Simulation summary

[GGA-PBE] tungsten(IV) telluride, sheet, both in-plane lattice constants changed by -0.75%: avg. NN distance rNN = 2.739 Å, z_max − z_min of the atomic positions = 3.657 Å, shortest W–neighbor distance in the first coordination shell = 2.739 Å, longest W bond length in the first coordination shell = 2.739 Å
[GGA-PBE] Pb2SnTiO6 (No. 99) (remark: without LO-TO splitting): top zone-centre optical mode = 723 cm⁻¹
[PBE+U] Ba4Cr2O7 (No. 64): mean atomic volume = 17 Å³/atom
[SevenNet-0 (machine-learned potential)] Co6Cd2CN (P4/mmm): wavenumber of the lowest-lying optical phonon at the Brillouin zone centre (negative if imaginary) = 91.02 cm⁻¹
[PET-OMat-S (machine-learned potential)] TiSiCSn (No. 156): wavenumber of the lowest-lying optical phonon at the Brillouin zone centre (negative if imaginary) = 67.13 cm⁻¹
[GGA-PBE] Co3Ni20P6 (No. 225): mean atomic volume = 11 Å³/atom
[DFT-LDA] TiSi (Cmmm), +1% biaxial strain in the (001) plane: mean atomic volume = 14 Å³/atom
[SevenNet-l3i5 (machine-learned potential)] TeSnO4 (No. 65): formation enthalpy = -1.2 eV per atom
[GGA-PBEsol] cubic perovskite barium metatitanate, +1% uniaxial deformation along [110]: volumetric mass density = 6.099 g/cc, avg. NN distance rNN = 2.156 Å, shortest O–neighbor distance in the first coordination shell = 1.985 Å, longest O bond length in the first coordination shell = 1.999 Å, average transverse strain = -0.222 % [measured: unstrained BaTiO3 (cubic, Pm-3m): density 6.02 g/cm³]
[GGA-PBE] yttrium trichloride, sheet, both in-plane lattice constants changed by +0.75%: elastic strain energy = 0.202 meV atom⁻¹, average in-plane stress (tensile positive) = 0.181 N/m
[GGA-PBEsol] InGa3Al2P6 (Cm) (remark: doubtful: it includes the strain energy of another functional's geometry): formation enthalpy = -0.4 eV per atom
[DFT-LDA] silicon(IV) oxide (No. 1) (remark: doubtful): harmonic average of the effective mass of holes over crystal directions = 4.611 m0
[PET-OMat-S (machine-learned potential)] Mn3Fe2Ni5 (No. 123), ε_biax = +1.5% in the (001) plane: mean atomic volume = 12 Å³/atom
[rigid-ion Morse (force field)] lithium scandium oxide (No. 92): single-crystal elastic constant C44 = 19.88 GPa, VRH Poisson's ratio = 0.398
[MEAM (force field)] face-centered cubic metallic silver: mean atomic volume = 17 Å³/atom [measured: volume 17.05 Å³/atom (293 K, diffraction)]
[MACE-MPA-0 (machine-learned potential)] SiNb2N3 (No. 164) (remark: without LO-TO splitting): top zone-centre optical mode = 604 cm⁻¹
[PET-OMat-S (machine-learned potential)] Li4NiHg2Sn (No. 160), +0.8% uniaxial deformation along [0001]: mean atomic volume = 17 Å³/atom
[GGA-PBEsol] HfTiZr2O8 (No. 121): calculated band gap = 3.4 eV
[GGA-PBEsol] Ti3GeS4O (No. 187), fixed V3GeS4O cell: density of electronic states g(E) within roughly 0.2 eV on either side of the Fermi level = 0.636 states/eV per atom
[PBE+D3(BJ)] TiSSe (No. 164), +2% uniaxial deformation along [1-100]: average transverse strain = -0.365 %
[PET-OMat-S (machine-learned potential)] Cs2PdAs2 (Cmcm): wavenumber of the lowest-lying optical phonon at the Brillouin zone centre (negative if imaginary) = 31.91 cm⁻¹
[HSEsol] Cu2NiTe3 (P-6m2): calculated band gap = 0.0 eV
[GGA-PBEsol] SrGa2In2 (Imm2), -1.6% biaxial strain in the (010) plane: density of electronic states g(E) within roughly 0.2 eV on either side of the Fermi level = 0.317 states/eV per atom
[GGA-PBE] A15 triniobium aluminide, +0.5% uniaxial deformation along [110] (remark: doubtful: the cells may differ in a second way, such as a distortion that only some of them made, so their differences needn't come from the stated change): mean atomic volume = 17 Å³/atom